Computed values

compound & symmetry & case & functional & remark & result & lab value \\
\hline
Sc2RuAu & Fm-3m & fixed Sc2RuPd cell & vdW-DF-C09 & - & average DOS within approximately ±0.2 eV of the Fermi level 0.545 states/eV per atom; average band velocity magnitude at EF 5.914 10⁵ m/s; modulus of rigidity (Hill average) 40.94 GPa; Hill Young's modulus EH 114.0 GPa; elastic tensor component C11 199.7 GPa; elastic tensor component C12 164.7 GPa & - \\
Al4AsSb3 & I-42m & - & revTPSS & - & calculated direct band gap 1.117 eV & - \\
CoCu & P3m1 & - & DFT (LDA) & - & magnetic moment per atom 0.8 μB/atom & - \\
Pb2YNbO6 & C2/m & +2.4% biaxial strain in the (001) plane & HSE06+BSE & - & BSE refractive index at 589 nm 2.638 & - \\
Cs2KGaF6 & Fm-3m & +2% uniaxial strain along [001] & PET-OMat-S+D3(BJ) (machine-learned potential) & - & strain-induced change in total energy 1.270 meV atom⁻¹; stress along the uniaxial loading direction (positive for tension) 1.049 GPa & - \\
TiNi2Al5 & Cm & - & r2SCAN+rVV10 & - & average DOS within approximately ±0.2 eV of the Fermi level 0.415 states/eV per atom & - \\
Li2CaGeSe4 & I-42m & fixed Li2PbGeSe4 cell & DFT-HSE06 & - & calculated direct band gap 2.239 eV & - \\
VCuSn2 & P4/mmm & - & DFT-PBEsol & not the ground state; doubtful & Debye characteristic temperature from elastic data 217.0 K & - \\
Sr4Hf3O10 & I4/mmm & (110) biaxial strain, ε = -1% & DFT-HSE06 & - & calculated direct band gap 5.498 eV & - \\
Hf3Pd2Sn3 & P-62m & - & HSE03 & - & average DOS within approximately ±0.2 eV of the Fermi level 0.419 states/eV per atom & - \\
ordered Hf0.5Ti0.5S1.5Se0.5 & Pm & (100) biaxial strain, ε = +0.5% & OFR2 & - & calculated direct band gap 0.397 eV & - \\
Ti4MnCu & P4/mmm & - & DFT-PBEsol & - & calculated band-gap energy 0.0 eV & - \\
Ti2VS2Se4 & P3m1 & fixed Nb2VS2Se4 cell & r2SCAN+D3(BJ) & - & magnetic moment per atom 0.1 μB/atom & - \\
TaNb4MoC3 & Cm & - & DFT-r2SCAN & - & average distance from the Mo site to its 3 nearest neighbors 2.139 Å & - \\
TiSnPtSe6 & P3m1 & under uniaxial strain of +2% in the [1-100] direction, other dimensions fixed & HSE06+D3(BJ) & doubtful & calculated band-gap energy 0.4 eV & - \\
TiNi6Ge6 & P6/mmm & - & PET-OMat-S (machine-learned potential) & - & average volume per atom 13 Å³ per atom & - \\
baddeleyite-type HfO2 & - & (001) biaxial strain, ε = -0.75% & mBJ & - & calculated band-gap energy 5.7 eV & unstrained HfO2 (monoclinic, P21/c): band gap 5.7 eV \\
Nb5Mo3 & P4/mmm & at 10 GPa & DFT-r2SCAN & doubtful: the k-mesh, or the interpolation on it, may be too coarse & average DOS within approximately ±0.2 eV of the Fermi level 0.732 states/eV per atom & - \\
Ag2ScAlSTe3 & P1 & - & DFT-PBEsol & - & harmonic mean of the directional hole effective masses 0.597 m_0 & - \\
Sc2Se3 & Fddd & (001) biaxial strain, ε = +1% & DFT-PBEsol & - & average volume per atom 24 Å³ per atom & - \\
kawazulite (Bi2Te2Se) & - & under uniaxial strain of +4.5% in the [11-20] direction, other dimensions fixed & LDA (VWN) & doubtful: the gap is so narrow that the bands may be crossed or inverted & calculated direct band gap 0.064 eV & unstrained Bi2Te2Se (kawazulite, rhombohedral tetradymite-type, R-3m): band gap 0.3 eV (single crystal, 295 K, infrared reflectance with Kramers-Kronig analysis) \\
BaLa2SnO6 & R-3 & - & DFT-PBEsol & - & lowest zone-center optical phonon frequency (negative if imaginary) 79.41 1/cm & - \\
CdCl2 & R-3m & - & optB88-vdW & - & elastic tensor component C33 26.53 GPa; elastic tensor component C44 7.08 GPa; Poisson's ratio (Hill) 0.304 & - \\
CdInPS & R3m & - & DFT-HSE06 & - & unit-cell edge length a 4.164 Å; lattice constant c 20.47 Å; mass per unit volume 4.703 g/cm3; mean nearest-neighbour (NN) spacing 2.537 Å & - \\